Computed values

hexagonal germanium(IV) oxide
functional: SCAN
volume per atom: 13 Å³ per atom
lab value: volume 13.54 Å³/atom (298 K, diffraction)

ilmenite-type zinc metagermanate (No. 148)
functional: PET-OMat-S (machine-learned potential)
volume per atom: 10 Å³ per atom

Cd1 Se6 Si1 W6 (No. 174)
functional: WC
volume per atom: 19 Å³ per atom

Co4SiGe3 (R3), -1% biaxial strain in the (0001) plane
functional: DFT-PBEsol
volume per atom: 11 Å³ per atom

intermetallic La₂Ni₅Cu₅ (No. 38), -3% biaxial strain parallel to (001)
functional: PET-OMat-S (machine-learned potential)
volume per atom: 14 Å³ per atom

B1 tantalum(IV) carbide
functional: DFT-r2SCAN
volume per atom: 11 Å³ per atom
lab value: volume 11.04 Å³/atom (diffraction)

bismuth tantalum carbide BiTaC₂ (No. 156)
functional: PBE+D3(BJ)
volume per atom: 17 Å³ per atom

SnHfO4 (Cmmm)
functional: DFT (LDA)
volume per atom: 12 Å³ per atom

intermetallic NiCu₇ (No. 65)
functional: PET-OMat-S (machine-learned potential)
volume per atom: 12 Å³ per atom

Mo1 N6 Nb2 Ta2 V1 (No. 174)
functional: DFT-PBEsol
volume per atom: 11 Å³ per atom

Pb6 S5 Se1 (No. 12), +0.75% biaxial strain parallel to (010)
functional: DFT (LDA)
volume per atom: 25 Å³ per atom

potassium zinc hydride K₃ZnH₅ (No. 140), -1.5% biaxial strain parallel to (001)
functional: DFT-PBEsol
volume per atom: 16 Å³ per atom
lab value: unstrained K3ZnH5 (I4/mcm): volume 17.83 Å³/atom (diffraction)

Ge3 N8 Si3 (No. 6)
functional: PET-MAD-S 1.6 (machine-learned potential)
volume per atom: 11 Å³ per atom

titanium cobalt palladium silicide TiCoPd₃Si₁₀ (No. 160)
functional: DFT-PBE
volume per atom: 16 Å³ per atom

Bi2 Sb1 Se3 (No. 156)
functional: PBE+D3(BJ)
volume per atom: 28 Å³ per atom

C4 Hf4 P1 Zr1 (No. 160)
functional: DFT-PBE
volume per atom: 14 Å³ per atom

MoP (P63/mmc)
functional: MACE-MPA-0 (machine-learned potential)
volume per atom: 14 Å³ per atom
lab value: MoP (P-6m2): volume 14.35 Å³/atom (diffraction)

Al2NP (R3m), +1% uniaxial strain along [11-20]
functional: DFT (LDA)
volume per atom: 15 Å³ per atom

ZrTi3NbN5 (I4mm), -1.5% biaxial strain in the (001) plane
functional: DFT-r2SCAN
volume per atom: 10 Å³ per atom

barium hafnium titanium oxide Ba₃HfTi₂O₉ (No. 38)
functional: DFT-PBEsol
volume per atom: 13 Å³ per atom

spinel Co₂AlO₄
functional: DFT-PBEsol
volume per atom: 10 Å³ per atom

vanadium tin germanide V₆SnGe (No. 187)
functional: PET-OMAD-S (machine-learned potential)
volume per atom: 14 Å³ per atom

RhCo (P-3m1)
functional: PET-OMat-S (machine-learned potential)
volume per atom: 13 Å³ per atom

S1 Se1 Sn2 (No. 166), P = 0.5 GPa
functional: PET-OMat-S (machine-learned potential)
volume per atom: 26 Å³ per atom